According to DFT (PBEsol), LiVPtCd (space group F$\bar{4}$3m, cubic) (remark: without LO-TO splitting) has a top zone-centre optical mode of 398 1/cm.
According to DFT (LDA), silica (space group I4$_1$/amd, tetragonal) has a volume per atom of 8.5 Å^3/atom. As measured, SiO2 (P3221) has a volume of 12.58 Å³/atom (298 K, diffraction).